DFT results

r²SCAN run on Fe15Pt40Bi in P1, No. 1 finished: highest magnetic moment on any atom = 3.46 μ_B, saturation magnetisation μ_0M_s = 0.88 T, unsigned degree of spin polarisation at E_F = 52 %, min(E_non-FM) − E_FM = 25 meV per magnetic atom
HSE run on CsThSe2 in P63/mmc, No. 194 finished: computed band gap E_g = 0.00 eV
the study of doping limits (r2SCAN, against HSE06's band edges) run on CuPt-ordered Ga0.5Al0.5As in R3m, No. 160 finished: n-type Fermi-level pinning position below the conduction band edge = -0.34 eV, E_pin(p-type) − E_VBM = -0.51 eV
r²SCAN run on La4C in Pm-3m, No. 221 finished: density ρ = 6.06 g/cc, E_coh per atom = 4.63 eV/atom, DOS(E_F) = 1.084 per eV per atom
r²SCAN run on 3C-SiC in F-43m, No. 216 finished: bulk modulus B = 227 GPa [experiment: bulk modulus = 220 GPa (β)]
r²SCAN run on RuAuBe2 in Fm-3m, No. 225 finished: formation energy = -0.27 eV/atom
r2SCAN+rVV10 run on ε-Ag2V4O11 finished: mean atomic volume = 11.7 A^3/atom [experiment: volume = 12.13 Å³/atom (diffraction)]
r2SCAN+rVV10 run on Ag2HgSnSeS3 in P1, No. 1, (100) surface (remark: perhaps lowered by a distortion) finished: specific surface energy = 0.44 J m⁻²
an estimate of Ce³⁺'s light (r2SCAN+U ΔSCF and a learned potential's force constants, scaled to measurement) run on Gd3Si2O8Br in Ima2, No. 46 finished: estimated E_em (Ce³⁺, 5d→4f) = 3.26 eV
r²SCAN run on K2AgP in Cmcm, No. 63, (311) surface (remark: perhaps lowered by a distortion) finished: specific surface energy = 0.54 J m⁻²
DD-RSH-CAM with spin-orbit coupling run on Pb6GeO8 in P63mc finished: computed lowest direct band-to-band transition energy minus band gap in DD-RSH-CAM = 0.00 eV
r2SCANh run on Cu8Hg3WSi4Te8Se8 in P1, No. 1 finished: mean atomic volume = 24.9 A^3/atom
r²SCAN run on Mg6GaGe2 in P-62m, No. 189, (10-12) surface (remark: perhaps lowered by a distortion) finished: specific surface energy = 0.86 J m⁻²
r2SCAN+rVV10 run on InSe in Pnnm finished: mean atomic volume = 26.3 A^3/atom
r²SCAN run on CuGaO2 in Pna21 finished: formation energy = -1.34 eV/atom
r2SCAN+rVV10 run on InSnSb in P3m1, No. 156, point defect C(i) finished: E_bind (single C interstitial) = -2.60 eV, ΔV on adding one C atom = 7.0 Å3, M_tot(host cell + one C atom) − M_tot(host cell) = 0.00 μ_B
r²SCAN run on Tm2InTe in Cmcm, No. 63 finished: density ρ = 8.82 g/cc, energy relative to competing phases = -23 meV/atom, DOS(E_F) = 0.46 per eV per atom
r2SCAN+rVV10 run on rhombohedral LaOF in R-3m, No. 166 finished: net magnetization = 0.00 Bohr magnetons per atom
r²SCAN run on Ag2GaBSe4 in I-4, neutral Ag vacancy, Ag-rich finished: formation energy E_f = 0.48 eV
derived from HSE06, and from the study of doping limits (r2SCAN+rVV10, against HSE06's band edges) run on AgIn3Sb2Te2 in P-4m2, No. 115 finished: width of the Fermi-level window between the doping limits = 0.53 eV
r²SCAN run on Cu3AsSe3S in Cm, (10-1) surface finished: specific surface energy = 0.32 J m⁻²
r²SCAN run on Hf6CN2 in P-31m, No. 162, (3-1-21) surface finished: specific surface energy = 2.05 J m⁻²
r²SCAN run on HfTi2Al4 in I4/mmm, No. 139 finished: rigidity modulus = 79 GPa, Young's modulus = 195 GPa
r²SCAN run on Lu2Fe2P2N in C2/m, No. 12, (001) surface finished: work function = 3.93 eV